Computed values

Q: What does HSE06 give for Ni3Sb (Pm-3m, #221)?
A: The average volume per atom is 12.5 Å³ per atom.
Experiment gives Ni3Sb (Pmmn) a volume of 13.02 Å³/atom (diffraction).

Q: What does r2SCAN give for TiMo5Ir2 (P-4m2)?
A: The average volume per atom is 15.4 Å³ per atom.

Task: estimate the PET-OMat-S+D3(BJ) (machine-learned potential) result for C2N2S (Pbca, #61) (under biaxial strain of +2% in the (100) plane).
Answer: average volume per atom 17.5 Å³ per atom
In the lab, unstrained C2N2S (Pbca) shows a volume of 18.88 Å³/atom (diffraction).

Task: estimate the HSE06 result for ordered Mg0.5Cd0.5Te (Cm, #8).
Answer: average volume per atom 34.5 Å³ per atom